Calculations on orthorhombic AsGa3InNP2 (space group No. 25) (-1.5% biaxial strain in the (001) plane) with TASK yield a computed band gap of 0.66 eV.
With PBEsol, we obtain for orthorhombic BiGaO4 (space group No. 65) (remark: without LO-TO splitting) a top optical phonon of 675 cm⁻¹.
Calculations on monoclinic AsGe2Pb2Sb3Sr2 (space group No. 8) with HLE16 yield a mean electron mass of 0.16 electron masses.
With HSE06, we obtain for tetragonal GeSn4Te5 (space group No. 79) an energy of formation of -0.22 eV per atom.
With HSE06, we obtain for orthorhombic AgLa4LiMg6 (space group No. 42) a density of states within about 0.4 eV of the Fermi level of 0.638 states/eV per atom.
Calculations on tetragonal Ge2HfRu2 (space group No. 139) (on the lattice of Co2HfGe2) with r2SCAN yield a density of states within about 0.2 eV of the Fermi level of 0.659 states/eV per atom.
Calculations on tetragonal CuFr5O2Te (space group No. 123) with r2SCAN+D3(BJ)-ATM yield a volume of 39.6 Å³ per atom.
With vdW-DF-cx, we obtain for SrRh2Zn (space group R-3m) a computed band gap of 0.00 eV.
Calculations on orthorhombic CdMgS4Zn2 (space group No. 38) with r2SCAN yield a hole mass (harmonic mean over directions) of 0.481 m_e.
With PBEsol, we obtain for GaAl5P3As3 (space group P3m1) an energy of formation of -0.47 eV per atom.
With HSE06, we obtain for monoclinic As3GaIn3Sb (space group No. 6) (-0.75% uniaxial strain along [001]) an energy relative to the unstrained cell of 0.416 meV/atom and a uniaxial stress, positive in tension of -0.608 GPa.
Calculations on trigonal Al3As5In3P (space group No. 156) with WC yield a hole mass (harmonic mean over directions) of 0.155 m_e.
Calculations on hexagonal GaIrNb (space group No. 189) with r2SCAN yield a volume of 15.5 Å³ per atom.
With r2SCAN+rVV10, we obtain for monoclinic CuNb6Ni2Pt3 (space group No. 12) an energy of formation of -0.40 eV per atom.
Calculations on rhombohedral S2SnZn (space group No. 160) (-0.75% biaxial strain in the (0001) plane) with LC-ωPBE yield a computed band gap of 5.88 eV.
Calculations on rhombohedral PtSr2Zn3 (space group No. 166) with PBEsol yield a volume of 20.4 Å³ per atom.
With PET-OMat-S (machine-learned potential), we obtain for PtRhCu2 (space group Cmmm) a bulk modulus of 183 GPa.
Calculations on triclinic BLiO3Zn (space group No. 2) with optPBE-vdW (remark: doubtful: it includes the strain energy of another functional's geometry) yield an energy of formation of -2.25 eV per atom.
Calculations on tetragonal BaO2 (space group I4/mmm) (+3.6% shear strain between [001] and [110]) with WC yield a computed smallest direct gap of 2.132 eV.
With LAK, we obtain for cubic silver astatide (AgAt) (space group No. 216) a volume of 41.2 Å³ per atom.
With DD-RSH-CAM+SOC, we obtain for orthorhombic BiIn2O6Sb (space group No. 31) (-1% uniaxial strain along [001]) a computed smallest direct gap of 3.629 eV.
Calculations on monoclinic Ga2SSe (space group No. 10) with HSE06 yield a lowest optical phonon at the zone centre (negative if imaginary) of 58.88 cm⁻¹.
With r2SCAN, we obtain for Pd2CuIn (space group I4/mmm) a resistivity at 300 K of 3.6 μΩ cm.
With HSE06, we obtain for rhombohedral Ba2LaO6Ru (space group No. 148) (+2% uniaxial strain along [0001], other dimensions held) (remark: not the ground state) a largest spin moment on one atom of 1.899 μB, an energy relative to the unstrained cell of 3.256 meV/atom and a uniaxial stress, positive in tension of 3.227 GPa. In the lab, unstrained Ba2LaO6Ru (P-1) shows an ordered moment of 1.96 μB (powder, for Ru, neutron diffraction).
With PET-OMAD-S (machine-learned potential), we obtain for tetragonal BeBi2Si (space group No. 122) a volume of 26.7 Å³ per atom.
With r2SCAN, we obtain for cubic MoNb (space group No. 227) (on the lattice of VMo) a density of states within about 0.2 eV of the Fermi level of 0.537 states/eV per atom, a mean Fermi velocity of 9.285 10⁵ m/s, a Drude plasma energy (mean over directions) of 9.780 eV and a resistivity times mean free path, ρλ (mean over directions) of 5.393 10⁻¹⁶ Ω m².
With EV93, we obtain for Ti2Pt2GeC (space group R3m) a hole mass (harmonic mean over directions) of 0.521 m_e.
Calculations on B2 CoHf (space group Pm-3m) (on the lattice of CoIn) with HSE06 (remark: without LO-TO splitting) yield a top optical phonon of 170 cm⁻¹.
Calculations on beta-MgAgSb (space group P4/nmm) with PBEsol yield an energy of formation of -0.23 eV per atom.
Calculations on monoclinic C4Ti3Zr3 (space group No. 5) (on the lattice of Zr3Mo3C4) with HSE06 yield a density of states within about 0.2 eV of the Fermi level of 0.416 states/eV per atom.
Calculations on tetragonal Ru3Ti4W (space group No. 123) (on the lattice of Ti4WCo3) with HSE06 yield a lowest optical phonon at the zone centre (negative if imaginary) of 87.27 cm⁻¹.
With DD-r2SCANH+SOC, we obtain for tetragonal lanthanum vanadate (LaVO4) (space group No. 88) a computed smallest direct gap of 5.609 eV.